Computed values

With r2SCAN, we obtain for ottemannite (Sn2S3) (Pnma, No. 62) a bulk modulus of 22 GPa.
Calculations on hexagonal strontium indium arsenide (SrIn2As2) (P63/mmc, No. 194) with r2SCAN yield a bulk modulus of 50 GPa.
Calculations on orthorhombic magnesium mercury ruthenium sulfide (Mg3Hg12RuS16) (Fmm2, No. 42) with r²SCAN+rVV10 yield a bulk modulus of 55 GPa.
With r2SCAN, we obtain for monoclinic uranium zirconium nitride (UZr2N3) (C2/m, No. 12) a bulk modulus of 228 GPa.
Calculations on weberite-type Dy3TaO7 (C2221, No. 20) with r2SCAN yield a bulk modulus of 155 GPa.
With r2SCAN, we obtain for orthorhombic intermetallic Ba2CuZn (Amm2, No. 38) a bulk modulus of 12 GPa.
With r²SCAN+rVV10, we obtain for monoclinic Sb2AsSe2 (C2/m, No. 12) a bulk modulus of 12 GPa.
As measured, Ti3AlC (Pm-3m) has a bulk modulus of 140.4 GPa (powder). With r2SCAN, we obtain for cubic titanium aluminum carbide (Ti3AlC) (Pm-3m, No. 221) a bulk modulus of 162 GPa.